Compound, Space group, Method, Result, lab value
Y2Rh6BC, Fm-3m, DFT (r2SCAN), number of electrons in occupied 2p states per C atom 3.1; E_F-referenced center of mass of the occupied C 2p partial DOS -5.70 eV, -
Tb2AuAl6Si4, #166, DFT (r2SCAN), Tb-5d N(E_F) per eV per Tb atom 0.53; Au-5d N(E_F) per eV per Au atom 0.023; Al-3p N(E_F) per eV per Al atom 0.12; Si-3p N(E_F) per eV per Si atom 0.11, -
Ti2Au6In, #12, DFT (r2SCAN), Im ε_inter at ħω = 3 eV 16; Im ε_inter at ħω = 5 eV 9.9, -
TlICl, I4/mmm, r²SCAN+rVV10, mean Bader charge on thallium atoms 0.72 e; mean Bader charge on iodine atoms -0.05 e; mean Bader charge on chlorine atoms -0.67 e, -
LaBrClF, #160, r²SCAN+rVV10, electron DOS effective mass 45 m_e; CB effective density of states at room temperature 7.6e+21 cm^-3; energy separation to the next conduction band 0.03 eV; hole effective mass 1.5 m_e; valence band DOS mass 1.9 m_e; effective density of states in the valence band at room temperature 6.6e+19 cm^-3, -
Ba3AsP2, #189, r²SCAN+rVV10, compression modulus 40 GPa, -
CoMn3O8, #166, r²SCAN+U+rVV10, volume 10 Å3/atom, -
K2NbBrCl6, #1, r²SCAN+rVV10, E(VB) − E(VB−1) 0.21 eV, -
Y3RuGa3Si2, P-62m, DFT (r2SCAN), number of electrons in occupied 4p states per Ga atom 2.1; E_F-referenced center of mass of the occupied Ga 4p partial DOS -3.28 eV; number of electrons in occupied 3p states per Si atom 3.0; E_F-referenced center of mass of the occupied Si 3p partial DOS -2.72 eV, -
Ac2P3N7, #15, r²SCAN shifted to the HSE06 gap, long-wavelength index of refraction 2.18; electronic part of the relative permittivity (ε_el) 4.75; index of refraction n for 589 nm light 2.22; birefringence in the long-wavelength limit 0.080; birefringence Δn at 589 nm 0.089; Abbe number 36, -
Sc2V2O7, #227, r²SCAN+U, energy separation between the spin-up and spin-down valence band maxima 1.11 eV; opposite-spin CBM relative to the overall CBM 0.94 eV, -
Na2UO2Cl4, C2/m, r²SCAN+rVV10 shifted to the HSE06 gap, long-wavelength index of refraction 1.60; electronic part of the relative permittivity (ε_el) 2.55; index of refraction n for 589 nm light 1.63; birefringence in the long-wavelength limit 0.041; birefringence Δn at 589 nm 0.063; Abbe number 26, -
Cr2Ni9Al, #123, DFT (r2SCAN), electric field gradient (EFG) V_zz at chromium nuclei 0.46 ×10²¹ V/m²; chromium electric field gradient (EFG) asymmetry parameter 0.00; abs(C_Q) for Cr 1.68 MHz; max. NQR freq. (Cr) 0.840 MHz; electric field gradient (EFG) V_zz at aluminum nuclei -0.07 ×10²¹ V/m²; aluminum electric field gradient (EFG) asymmetry parameter 0.00, -
Cu2AlTe3, #9, r²SCAN+rVV10, mean Bader charge on copper atoms 0.22 e; mean Bader charge on aluminum atoms 1.95 e; mean Bader charge on tellurium atoms -0.80 e, -
CuGaCOCl4, P-1, r²SCAN+rVV10, volume 23 Å3/atom, "volume = 24.42 Å³/atom (288 K, diffraction)"
V4W2C3As3, C2/c, DFT (r2SCAN), number of electrons in occupied 4s states per As atom 1.6; E_F-referenced center of mass of the occupied As 4s partial DOS -12.23 eV; number of electrons in occupied 4p states per As atom 3.6; E_F-referenced center of mass of the occupied As 4p partial DOS -4.51 eV, -
NbO(AsO4), Pna21, DFT (r2SCAN), volume 15 Å3/atom, -
La2Sc2Bi2P, #139, r²SCAN+rVV10, maximum ρλ over the transport axes 29.1 ×10⁻¹⁶ Ω m², -
TaMo2, #164, DFT (r2SCAN), 400–700 nm absorption cross section per volume of a sphere in water in the small-particle limit 11 μm²/μm³; 700–1350 nm absorption cross section per volume of a sphere in water in the small-particle limit 3.9 μm²/μm³, -
Ta2MoFe, #123, DFT (r2SCAN), formation energy -0.1 eV per atom, -
Mg2Au5Ge, Cmmm, DFT (r2SCAN), Im ε_inter at ħω = 3 eV 7.1; Im ε_inter at ħω = 5 eV 4.4, -
Pb3MgBr8, #166, r²SCAN+rVV10, number of electrons in occupied 6s states per Pb atom 2.0; occupied Pb 6s band centre relative to the VBM -6.38 eV; number of electrons in occupied 6p states per Pb atom 1.4; number of electrons in occupied 4p states per Br atom 5.5; occupied Br 4p band centre relative to the VBM -1.75 eV, -
inverse Heusler Fe2CoGa, -, DFT (r2SCAN), density of states at the Fermi level 0.69 per eV per atom, -
C22H42Cl4N4Pd, #12, r²SCAN + SOC, SOC-induced valence-band spin splitting 0.00 meV; spin-splitting parameter α of the valence band 0.00 eV Å; conduction-electron spin splitting 0.00 meV; CB spin-splitting coefficient α 0.00 eV Å, -
Tl3Mn2Cl7, #139, hybrid DFT (HSE06), max abs(m) in Mn atomic spheres 4.43 μB, -
FrRbAt2O6, #6, DFT (r2SCAN), hole eff. mass (5° from c) 0.43 m_e; hole effective mass at 5° from the normal to the bc plane 0.51 m_e; hole mass along the b-axis 0.62 m_e, -
Ti5GaSb2, #140, DFT (r2SCAN), lightness (L*) 73; a* 2; b* value 3; CIELAB chroma C* 4, -
Ta2Nb3W, #65, DFT (r2SCAN), N(E_F) with SOC 1.20 per eV per atom; cohesion energy calculated with SO coupling 6.95 eV per atom, -
Ca2Ag4Zn3Ga, #115, DFT (r2SCAN), lightness (L*) 93; a* -1; b* value 5; CIELAB chroma C* 5, -
Na2In2SiS6, Cc, DFT (r2SCAN), formation energy -1.0 eV per atom, -
K2PuCl4F2, #12, r²SCAN+rVV10, J_s 0.21 T, -
C6H5Cu2N5, #14, r²SCAN + SOC, SOC-induced valence-band spin splitting 0.00 meV; spin-splitting parameter α of the valence band 0.00 eV Å; conduction-electron spin splitting 0.00 meV; CB spin-splitting coefficient α 0.00 eV Å, -